Calculations on DySH (P-6m2, #187) with MACE-MPA-0 (machine-learned potential) yield a lowest zone-center optical phonon frequency (negative if imaginary) of 212.2 1/cm.

With DFT-r2SCAN, we obtain for TiNiGe (P-6m2, #187) (lattice fixed to that of TiIrGe) (remark: doubtful) a highest spin moment of any atom of 0.132 μB.

With DFT-r2SCAN, we obtain for B2 ZnY (Pm-3m, #221) a volume per atom of 22.6 Å^3/atom. In the lab, ZnY (Pm-3m) shows a volume of 22.90 Å³/atom (diffraction).

Calculations on Mo<sub>3</sub>MnSn<sub>2</sub>C<sub>2</sub> (P3m1, #156) with PET-OMat-S (machine-learned potential) yield a shear modulus (VRH average) of 49.08 GPa, a Young's modulus (Voigt–Reuss–Hill average) of 128.7 GPa, an elastic stiffness constant C<sub>11</sub> of 197.1 GPa, an elastic stiffness constant C<sub>12</sub> of 82.63 GPa, an elastic stiffness constant C<sub>13</sub> of 77.38 GPa and an elastic stiffness constant C<sub>33</sub> of 160.9 GPa.

Calculations on C<sub>6</sub>H<sub>8</sub>N<sub>2</sub>O<sub>2</sub> (P2<sub>1</sub>/c, #14) (external pressure of 8 GPa) with rVV10 yield an average electron effective mass of 2.10 mₑ.

With DFT-r2SCAN, we obtain for WCu5 (Amm2) (-3% biaxial strain in the (100) plane) a distance from W to its farthest first-shell neighbor of 2.639 Å and a strain component in the direction normal to (100) of 2.447 %.

Calculations on HfAu<sub>5</sub> (Cmmm, #65) with DFT-PBEsol yield a lowest zone-center optical phonon frequency (negative if imaginary) of 60.07 1/cm.

With DFT-r2SCAN, we obtain for KGaGeO<sub>4</sub> (I-4, #82) (-3% [110] uniaxial strain) a m<sub>h</sub>* (harmonic average over directions) of 4.141 mₑ, a strain energy of 3.178 meV atom⁻¹ and a uniaxial tensile stress (negative in compression) of -1.887 GPa.

With DFT (LDA), we obtain for AlGa (R-3m, #166) (-1.5% (0001) biaxial strain, out-of-plane dimension fixed) a lowest zone-center optical phonon frequency (negative if imaginary) of 96.02 1/cm.

Calculations on W<sub>2</sub>Mo<sub>2</sub>SeTe<sub>7</sub> (Cm, #8) ((100) in-plane biaxial strain of +2%) with r2SCAN+rVV10 yield a unit cell dimension a of 28.66 Å, a b lattice parameter of 3.584 Å, a c of 6.210 Å, a mass per unit volume of 8.169 g/cm^3, a mean NN distance of 2.693 Å and a distance from tungsten to the closest atom in its first coordination shell of 2.576 Å.

Calculations on HfZrIn<sub>6</sub> (I4mm, #107) with DFT-r2SCAN yield a density of states N(E) averaged over approximately E<sub>F</sub> ± 0.4 eV of 0.289 states/eV per atom and a ΔE vs. P4/nmm order of -0.272 meV atom⁻¹.

With PBEsol+DMFT, we obtain for Sc<sub>3</sub>CoGa<sub>3</sub>Ge<sub>2</sub> (P-62m, #189) a max. long-lived d moment (PM state) of 0.088 μB, a maximum equal-time d-shell moment of 1.389 μB and a quasiparticle mass renormalization of 1.068.

With DFT-r2SCAN, we obtain for La2CuO4 (Cmce) (+2% biaxial strain in the (001) plane) a density of states N(E) averaged over approximately E<sub>F</sub> ± 0.4 eV of 0.138 states/eV per atom, a strain energy of 6.947 meV atom⁻¹ and an average in-plane normal stress (+ tensile, − compressive) of 3.156 GPa.

Calculations on NbVI6 (P-31m) with PBEsol+DMFT yield a max. long-lived d moment (PM state) of 2.853 μB and a maximum equal-time d-shell moment of 3.050 μB.

Calculations on Hf<sub>2</sub>VS<sub>6</sub> (R-3, #148) with rMGGAC (remark: doubtful: the run may have ended in a false, metastable or unconverged electronic or spin state) yield a density of states N(E) averaged over approximately E<sub>F</sub> ± 0.2 eV of 0.464 states/eV per atom, a spin polarization near the Fermi level of 90.82 % and a highest spin moment of any atom of 1.275 μB.

Calculations on C8H32N4O16P4 (I-4) (at 4 GPa) with r2SCAN+D3(BJ) (remark: without LO-TO splitting) yield a top zone-centre optical mode of 3492 1/cm.

With SG4, we obtain for BaScGeF (P4/nmm, #129) a volume per atom of 24.5 Å^3/atom.

Calculations on BaBi<sub>2</sub>S<sub>4</sub> (Cmcm, #63) with PET-MAD-S 1.6 (machine-learned potential) (remark: without LO-TO splitting) yield a top zone-centre optical mode of 295 1/cm.

With DFT-PBEsol, we obtain for a two-dimensional crystal of GdI<sub>3</sub> a m<sub>h</sub>* (harmonic average over directions) of 0.446 mₑ and a highest spin moment of any atom of 6.932 μB.

Calculations on Bi<sub>3</sub>SbSeTe<sub>5</sub> (Pm, #6) (+1% (001) biaxial strain, out-of-plane dimension fixed) with rev-vdW-DF2 (remark: doubtful: the gap is so narrow that the bands may be crossed or inverted) yield a calculated E<sub>g</sub> of 0.09 eV.

Calculations on Ni3AlSi2 (P4/mmm) (at 2.5 GPa) with r2SCAN-L yield a volume per atom of 11.1 Å^3/atom.

With SevenNet-0 (machine-learned potential), we obtain for VZnGa (P63/mmc) (at 1.5 GPa) (remark: doubtful: it relaxed to a cell whose proportions differ from the given one's by over 8%) a volume per atom of 13.9 Å^3/atom.

Calculations on RaNiCl6 (R-3m) with DFT-HSE06 yield a volume per atom of 26.1 Å^3/atom.

Calculations on PbMoF6 (R-3) with DFT-HSE06 yield a highest spin moment of any atom of 1.726 μB.

Calculations on Ba<sub>3</sub>ZnO<sub>4</sub> (Amm2, #38) with GW (G0W0@r2SCAN) yield a strong-absorption onset (α = 10 μm⁻¹) of 4.176 eV, an optical reflectance for 589 nm light of 10.24 %, a refractive index at a wavelength of 589 nm of 1.941, an extinction coefficient at 589 nm of 0.000, a refractive index at a wavelength of 193 nm of 2.353 and an extinction coefficient at 193 nm of 0.864.

With rev-vdW-DF2, we obtain for ZnIn<sub>2</sub>GeO<sub>6</sub> (P-3m1, #164) (remark: doubtful: the cell is unstable against strain in DFT) an elastic stiffness constant C<sub>11</sub> of 156.8 GPa, an elastic stiffness constant C<sub>12</sub> of 104.3 GPa, an elastic stiffness constant C<sub>13</sub> of 53.13 GPa, an elastic stiffness constant C<sub>33</sub> of 70.43 GPa and an elastic stiffness constant C<sub>44</sub> of -8.44 GPa.

Calculations on Mn3Co2Ni7 (Pmmm) (-2.25% uniaxial strain along [100]) with DFT-PBEsol yield a net spin moment of 1.12 Bohr magnetons per atom.

Calculations on YCuSnS₃ (No. 11) with DFT-PBEsol yield a low-frequency dielectric constant of 32.3.

Calculations on Cs2GaInI6 (P4/mmm) with DFT-r2SCAN yield a mass per unit volume of 4.668 g/cm^3, a mean NN distance of 3.218 Å, a unit cell dimension a of 6.019 Å, a c of 11.90 Å and a mean distance d<sub>avg</sub> of the 6 nearest atoms from the Ga site of 2.997 Å.

Calculations on Ca<sub>2</sub>CoO<sub>3</sub>Br (P4/nmm, #129) with rVV10 yield a lowest zone-center optical phonon frequency (negative if imaginary) of 46.59 1/cm.

Calculations on M-YTaO4 (C2/c) with DFT-r2SCAN yield a shortest interatomic distance involving Ta of 1.867 Å.

Calculations on BaYFe2O5 (P4/mmm) with DFT-r2SCAN yield a net spin moment of 0.98 Bohr magnetons per atom.